Calculated properties

revPBE+D3 run on In2SrO4 (No. 62) finished: lattice constant a = 9.881 angstrom, lattice parameter b = 3.298 angstrom, cell length c = 11.584 angstrom [measured: a = 9.809, b = 3.265, c = 11.449 Å (diffraction, on the paper's own axes)]
LAK run on zinc-blende GaAs (F-43m) finished: lattice constant a = 5.758 angstrom [measured: a = 5.65 Å (zincblende, 298 K)]